Formula	Symmetry	Case	Functional	Remark	Result	measured
Sr2CdWO6	Fm-3m, cubic	using the Sr2MgWO6 cell parameters	PBEsol	doubtful	hole mass (harmonic mean over directions) 0.548 m_e	-
CeOTe	F-43m, cubic	-	LDA	-	hole mass (harmonic mean over directions) 1.187 m_e	-
InAlSe3	Cm, monoclinic	-	PBEsol	-	hole mass (harmonic mean over directions) 0.699 m_e	-
ordered Hf0.5Zr0.25Ti0.25O2	Pmm2, orthorhombic	-	PBE	doubtful	hole mass (harmonic mean over directions) 1.242 m_e	-
rhombohedral molybdenum disulfide	-	(0001) plane strained biaxially by +1%, remaining dimensions unchanged	PBE	-	hole mass (harmonic mean over directions) 0.651 m_e	unstrained MoS2 (2H, P63/mmc): hole mass 0.8 m_e (in the basal plane, 20 K, ARPES)
LiLa2TaO6	P21/c	-	PBEsol	doubtful	hole mass (harmonic mean over directions) 1.465 m_e	-
ZnSnO2	P4mm, tetragonal	-	LDA	-	hole mass (harmonic mean over directions) 0.809 m_e	-
Al3PAsSb	Imm2	-	LDA	-	hole mass (harmonic mean over directions) 0.240 m_e; shear modulus (Hill average) 37.59 GPa; Young's modulus (Hill average) 96.00 GPa; Poisson's ratio (Hill average) 0.277; Vickers hardness (empirical estimate) 5.676 GPa	-